First-principles data

compound  symmetry  system  theory  remark  calculated bandgap [eV]  experiment
Lu2 Nb1 O8 P1  P-42m  -  mBEEF  -  3.75  -
Ag  -  uniaxially strained by -2% along [110]  DFT-PBEsol  -  0.00  unstrained Ag (Fm-3m): band gap 0 eV (a metal, no gap)
Al2 As1 Ga1 P2  P3m1  -  PBEsol+SOC  -  1.21  -
Al3 N4 Y1  R3m  -  PBE0-1/3  -  5.08  -
B3 Ga1 N4  P3m1  -  DFT-HSE06  -  4.45  -
Au1 Zn5  P-62m  (0001)-plane biaxial strain: -1.5%, cell clamped out of plane  BEEF-vdW  -  0.00  -
Ga4 S1 Sb2 Sn1  I-42m  same cell size and shape as Ga4SnSb2Se  DFT-PBEsol  -  0.00  -
chalcopyrite ZnSnP2  -  (001)-plane biaxial strain: +2%, cell clamped out of plane  DFT-HSE06  -  1.50  unstrained ZnSnP2 (chalcopyrite, I-42d): band gap 1.66 eV (at Γ)
A15 Ta3Au  Pm-3n  uniaxially strained by +1% along [001]  HSE12s  -  0.00  unstrained Ta3Au (A15, Pm-3n): band gap 0 eV (a metal, no gap)
CsBiF4  P4/mmm  -  DFT-HSE06  -  4.81  -
SnSi3  Pmma  -3% uniaxial strain along [001], other dimensions held  DFT-HSE06  -  0.00  -
Al1 C1 Ga3 O4  Cc  -  DFT-HSE06  -  4.52  -
Ca1 Cu1 F6  R-3  -0.8% (0001) biaxial strain  DFT-HSE06  doubtful: the run may have ended in a false, metastable or unconverged electronic or spin state  0.00  -
Cd1 Cl3 Li1  Pm-3m  -  GW (G0W0 from PBE)  doubtful: differences from other cells or methods may come from unequal k-meshes, smearings or other settings  4.00  -
Li2 S1 Te3 Tl2  C2  -1% (001) biaxial strain  evGW@r2SCAN  -  1.67  -
N2 P1 Rb1  Fd-3m  -  PBEsol0  -  5.01  -
ZrSiGe2O8  Immm  at 5 GPa  SCAN0  -  5.89  -
Mo1 N2 Si1  P3m1  same cell size and shape as MoAlN2  DFT (LDA)  -  0.00  -
Ba1 O6 Sn1 Te1  P-6c2  same cell size and shape as BaGeTeO6  DD-r2SCANH  -  6.93  -
Au2Cu  C2/m  -  HISS  -  0.00  -
In3 Te2 W1  I4/mmm  -  DFT-HSE06  -  0.00  -
As1 Hf4 P1 Te4  C2/m  -  DFT-r2SCAN  -  0.00  -
Ga2 Li2 S3 Se1  C2  -  DFT-HSE06  -  3.89  -
C1 N3 Ti3 V1  Pmm2  -  DFT-HSE06  -  0.00  -